According to DFT (PBEsol), magnesium bismuthide (space group C2/m, No. 12) has a K0 of 40 GPa. Measurements on Mg3Bi2 (P-3m1) find a bulk modulus of 38.4 GPa (resonant ultrasound spectroscopy). According to PET-OMat-S (machine-learned potential), FeSi-type AlPd has a V/N of 14.7 Å3/atom.